Ag3SF2 (C2/m) by HSE06 -> volume per atom 16.3 Å3/atom
indium bismuth telluride InBiTe2 (R3m) by r²SCAN -> CBM effective mass 0.23 m_0
tin carbide Sn11C (P3m1) by optPBE-vdW -> electronic DOS in a window of about ±0.4 eV centered on the Fermi energy 0.252 states/eV per atom
Ca-Mg-Bi compound CaMg2Bi2 (P-3m1) by GGA-PBEsol -> volume per atom 29.5 Å3/atom; vs lab value: volume = 29.57 Å³/atom (173 K, diffraction)
V4C2AsSe (P-6m2) by GGA-PBEsol -> ΔH_f -0.64 eV per atom
Ti-Mo compound Ti3Mo5 (P4mm) by PET-MAD-S 1.6 (machine-learned potential) -> lowest q = 0 optical phonon frequency ν_opt (minus sign if imaginary) 65.73 1/cm
MgPbSSe (P4/mmm) by PET-MAD-S 1.6 (machine-learned potential) -> polycrystalline shear modulus in the Voigt-Reuss-Hill approximation 33.03 GPa, Hill-averaged Young's modulus 83.76 GPa, elastic tensor component C11 95.63 GPa, elastic tensor component C12 49.52 GPa, elastic tensor component C13 28.52 GPa, elastic tensor component C33 137.9 GPa
Nb-W compound NbW3 (Fm-3m) by r²SCAN -> ΔH_f -0.07 eV per atom
Nb-Mo-Cu-Pt compound Nb2Mo4CuPt (Pmmm) by PET-OMat-S (machine-learned potential) -> lowest q = 0 optical phonon frequency ν_opt (minus sign if imaginary) 58.40 1/cm
LaScAu2Ga2 (C2/m) by LDA -> electronic DOS in a window of about ±0.4 eV centered on the Fermi energy 0.610 states/eV per atom
magnesium tin telluride MgSnTe (F-43m) by GGA-PBEsol -> calculated E_g 0.00 eV
Sr2BaBN3 (P4/mmm) by r2SCANh -> calculated E_g 0.91 eV
ordered InAs0.25P0.75 (Pm-3m), uniaxial strain ε = -1% along [110] by LDA -> calculated E_g 0.00 eV
yttrium zirconium boride YZrB4 (P6/mmm), (1,1) superlattice by HSE06 -> calculated E_g 0.00 eV
Ba-Ca-Cu-In compound BaCaCuIn (R3m) by GGA-PBEsol -> electronic DOS in a window of about ±0.2 eV centered on the Fermi energy 0.701 states/eV per atom, average v_F 3.419 10⁵ m/s, polycrystalline shear modulus in the Voigt-Reuss-Hill approximation 10.24 GPa, Hill-averaged Young's modulus 26.14 GPa, elastic tensor component C11 54.30 GPa, elastic tensor component C12 22.45 GPa
rhombohedral LaGaO3, uniaxial strain ε = +3.6% along [1-100] by GGA-PBEsol -> calculated E_g 3.47 eV; vs lab value: unstrained LaGaO3 (orthorhombic perovskite, Pnma): band gap = 4.4 eV